DFT results

AlBN2 (R3m, No. 160), (0001)-plane biaxial strain: +1%
functional: GGA-PBE
electron effective mass: 0.43 m₀

Ce2HfO6 (P-3m1, No. 164)
functional: GGA-PBE
calculated bandgap: 1.86 eV

ordered In0.5Al0.5N (R-3m, No. 166)
functional: DFT-LDA
enthalpy of formation: -0.89 eV/atom

ZrGeSi2O8 (P3m1, No. 156)
functional: DFT-LDA
calculated smallest direct gap: 4.162 eV

GeSb2Te4, freestanding sheet, uniaxially strained by +4% along a shortest lattice vector, transverse dimensions unchanged
functional: HSE
remark: doubtful: the step to a band edge, which was taken from another method's bands, may not hold here
electron affinity: 4.61 eV

KRbCo2F6 (Fm-3m, No. 225)
functional: rSCAN
average DOS within approximately ±0.2 eV of the Fermi level: 1.536 states/eV per atom
largest atomic spin magnetic moment: 2.697 μB

tetragonal spinel LiZnNbO4
functional: GGA-PBEsol
volume per atom: 11.0 Å³/atom
observed: volume 11.07 Å³/atom (293 K, diffraction)

Cs2AgSbI6 (P4/mmm, No. 123), ε_[110] = -1.5%, uniaxial
functional: GGA-PBE
energy relative to the unstrained structure: 0.604 meV atom⁻¹
longitudinal stress in uniaxial tension (+) or compression (−): -0.283 GPa

AlN (P-6m2, No. 187)
functional: PBE+D3
remark: doubtful: the gap is so narrow that the bands may be crossed or inverted
calculated smallest direct gap: 1.593 eV
observed: AlN (F-43m): smallest direct gap 5.93 eV (film, spectroscopic ellipsometry)

ordered Sn0.25Si0.75O2 (C2/m, No. 12), +2% (010) biaxial strain, out-of-plane dimension fixed
functional: PET-OMat-S (machine-learned potential)
energy relative to the unstrained structure: 10.27 meV atom⁻¹
average of the two in-plane principal stresses (tension taken as positive): 8.400 GPa

B2 CoAl (Pm-3m)
functional: PET-OMat-S (machine-learned potential)
vL (polycrystal): 7.117 km s⁻¹
aggregate shear-wave velocity VS: 4.067 km s⁻¹
Debye temperature derived from elastic moduli: 594.5 K
observed: Debye temperature 630 K (calorimetric, adiabatic low-temperature calorimetry)

HgTe (F-43m, No. 216)
functional: GGA-PBEsol
Voigt–Reuss–Hill shear modulus: 14.17 GPa
E_Hill: 38.28 GPa
stiffness matrix element C11: 53.14 GPa
stiffness matrix element C12: 37.43 GPa
stiffness matrix element C44: 21.02 GPa
VRH Poisson's ratio: 0.350
observed: shear modulus 14.7 GPa, Young's modulus 39.4 GPa (290 K, Hill average from single-crystal stiffnesses), C11 53.86 GPa (single crystal, 290 K, ultrasonic), C12 38.1 GPa (zincblende, 290 K), C44 22.2 GPa, Poisson's ratio 0.344 (isotropic average of measured elastic constants)

CsCl-type MnRh
functional: optB88-vdW
volume per atom: 13.8 Å³/atom
observed: volume 14.20 Å³/atom (diffraction)

NaCu3O2 (R-3m, No. 166)
functional: MACE-MPA-0 (machine-learned potential)
volume per atom: 14.8 Å³/atom

TiTaN2O (Fmmm)
functional: optB88-vdW
volume per atom: 11.6 Å³/atom

HgCl (I4/mmm, No. 139), +2% (100) biaxial strain, out-of-plane dimension fixed
functional: DFT-LDA
energy relative to the unstrained structure: 5.035 meV atom⁻¹
average of the two in-plane principal stresses (tension taken as positive): 1.531 GPa